formula & symmetry & system & experiment & theory & remark & ionization energy [eV] \\
\hline
HfSSe & - & nanosheet & - & HSE06 & doubtful & 7.1 \\
Janus PtSSe & - & nanosheet, 1 layer & - & r2SCAN & doubtful & 6.6 \\
ScBiSb$_2$Se$_2$Te$_4$ & - & nanosheet & - & r²SCAN+rVV10 & - & 5.5 \\
14H-CdI2 & P3m1 & sheet, 1 layer & - & LDA & - & 6.5 \\
antimonselite (diantimony triselenide) & - & nanosheet, 1 layer & Sb2Se3 (orthorhombic, Pbnm setting, Pnma): ionisation energy 5.13 eV ((100) face, XPS valence band edge and secondary electron cut-off) & LDA & - & 5.5 \\
InAlPAs & R3m, no. 160 & (11$\bar{2}$0) surface, 6.1 Å film & - & LDA & - & 5.5 \\
SiGe$_5$ & I$\bar{4}$m2, no. 119 & (1 0 0) surface, 6.0 Å film, hydrogen-capped & - & LDA & - & 4.3 \\
PbSnSe2 & R-3m & (11-20) surface, 17.3 Å film & - & r2SCAN & - & 4.5 \\